DFT results

According to r2SCAN+rVV10, the (100) surface of Mg2SiSe4 (space group I-4) has an ionisation energy of 6.0 eV. In experiments on Bi2Te3 (R-3m), the bulk modulus is 37.4 GPa (at room temperature). At the PBEsol level, Bi<sub>2</sub>Te<sub>3</sub> (dibismuth tritelluride) (space group R-3m, no. 166) shows a bulk elastic modulus of 34 GPa. At the r2SCAN level, ScZr<sub>3</sub>Fe<sub>2</sub>Ru<sub>2</sub>Sn<sub>4</sub> (space group Pm, no. 6) shows a net magnetic moment μ of 0.0 Bohr magnetons per atom. Experimentally, CsF (Fm-3m) has a formation enthalpy of -553 kJ/mol (298 K). At the r2SCAN level, rock-salt caesium fluoride shows a formation enthalpy of -2.9 eV per atom. At the HSE06, on optB86b-vdW's cells level, Zn<sub>2</sub>ScAlSeS<sub>4</sub> (space group R3m, no. 160) shows a HSE06 band gap change under 1% in-plane tensile strain of 383 meV. At the r2SCAN+rVV10 level, Mn2SBr2 (space group I-4m2) shows a largest atomic magnetic moment of 4.18 μ_B, a saturation magnetisation μ_0M_s of 0.00 T and a ferromagnetic stabilization energy relative to the lowest competing magnetic order of -133.4 meV per magnetic atom. According to r2SCAN+U, Fe2GaVO6 (space group R3) has an elastic shear modulus of 84 GPa and a Young's modulus (Y) of 224 GPa. At the r2SCAN+U level, GaVO<sub>3</sub> (space group C2/m, no. 12) (remark: the magnetic order is undecided) shows a net magnetic moment μ of 0.0 Bohr magnetons per atom.